Simulation summary

[PBEsol] ZrTa2C3 in C2/m, #12: volume = 11.5 Å³ per atom
[r²SCAN] LiAuRe2O8 in I-4: volume = 13.4 Å³ per atom
[GFN1-xTB (tight binding)] In3PAs2 in Imm2: volume = 27.5 Å³ per atom
[PBEsol] CsPbI2Br in Pmmm, started as Pmmm: volume = 43.8 Å³ per atom [experiment: CsPbI2Br (P21/m): volume 48.16 Å³/atom (295 K, diffraction)]
[CHGNet 0.3.0 (machine-learned potential)] AuSn2 in Fm-3m: volume = 26.4 Å³ per atom [experiment: AuSn2 (Pbca): volume 23.88 Å³/atom (diffraction)]
[RPBE] 2H-SiC, +2.4% (10-10) biaxial strain: volume = 11.2 Å³ per atom [experiment: unstrained SiC (P63mc): volume 10.34 Å³/atom (diffraction)]
[PBE] Zr2CSi in R-3m: volume = 16.2 Å³ per atom
[rigid-ion Morse (force field)] MgZnO2 in Pm, -1% biaxial strain in the (010) plane: volume = 11.8 Å³ per atom
[PBE] B2 ZrRu in Pm-3m: volume = 17.5 Å³ per atom [experiment: volume 17.21 Å³/atom (diffraction)]
[EAM (force field)] gamma-TiCu, at 10 GPa: volume = 13.7 Å³ per atom [experiment: TiCu (P4/nmm) at ambient pressure: volume 14.22 Å³/atom (diffraction)]
[PBE] HfSiO4 in Cmmm, #65: volume = 10.4 Å³ per atom [experiment: HfSiO4 (I41/amd): volume 10.73 Å³/atom (diffraction)]
[LDA] wurtzite HgS in P63mc, started as wurtzite: volume = 24.2 Å³ per atom [experiment: HgS (F-43m): volume 25.05 Å³/atom (diffraction)]
[r²SCAN] CdAs2 in I4_122, #98, +1% (001) biaxial strain: volume = 25.8 Å³ per atom
[r²SCAN+rVV10] Hf3MoS8 in P-3m1: volume = 21.2 Å³ per atom
[PBE] gamma′-TiCo3: volume = 11.7 Å³ per atom [experiment: volume 11.80 Å³/atom (diffraction)]
[PBE] CoNiAl in Cm, #8, -1% (001) biaxial strain: volume = 11.5 Å³ per atom